Simulation summary

| formula | symmetry | system | method | result | measured |
|---|---|---|---|---|---|
| Zr2TaBi | P4/mmm, tetragonal | - | OFR2 | average volume per atom 21.5 Å³/atom | - |
| AgAuGa2S4 | I-4, tetragonal | 1 + 1 superlattice | PBEsol | ρ 5.612 g/cc; mean nearest-neighbor separation 2.356 Å; lattice parameter a 5.640 Å; c-axis length 10.65 Å; mean nearest-neighbour (NN) distance of silver for a coordination number of 4 2.494 Å; mean nearest-neighbour (NN) distance of gold for a coordination number of 4 2.485 Å | - |
| K6OSeS | P3m1, trigonal | 1 + 1 superlattice | LDA | harmonic average of the effective mass of holes over crystal directions 1.196 m_e; median energy of optical transitions 5.278 eV | - |
| ZrTaV4 | Pmma, orthorhombic | 2 + 2 superlattice | r2SCAN | VRH Poisson's ratio 0.440; isotropic aggregate V_P 4.804 km/s; aggregate shear-wave velocity V_S 1.573 km/s; elastic Debye temperature θ_D 212.8 K | - |
| MgZnPN3 | Cm, monoclinic | 1 + 1 superlattice | PBEsol | CBM effective mass 0.34 m_e | - |
| GeSeS | P21/c | 2 + 2 superlattice | HSE06+D3 | mean nearest-neighbour (NN) distance of sulfur for a coordination number of 2 2.225 Å; mean nearest-neighbour (NN) distance of selenium for a coordination number of 2 2.357 Å | - |
| diniobium carbide | P-3m1, trigonal | - | HSE06 | D(E) averaged from about 0.4 eV below to about 0.4 eV above E_F 0.261 states/eV per atom | - |
| L12 TaCo3 | - | - | PBEsol+DMFT | calculated energy gap 0.00 eV | - |
| ferrous chloride | - | two-dimensional crystal | LDA | work function 5.68 eV | - |
| bcc chromium | - | - | MEAM (force field) | average volume per atom 12.0 Å³/atom | volume 11.99 Å³/atom (diffraction) |
| indium niobate | Cmcm, orthorhombic | - | MVS | CBM effective mass 0.78 m_e | - |
| Co4Si | I4/m, tetragonal | - | PET-OMat-S (machine-learned potential) | Voigt–Reuss–Hill shear modulus 86.19 GPa; polycrystalline Young's modulus (Hill) 223.6 GPa; elastic stiffness coefficient c11 268.6 GPa; elastic stiffness coefficient c12 136.2 GPa; elastic stiffness coefficient c13 145.5 GPa; elastic stiffness coefficient c33 259.7 GPa | - |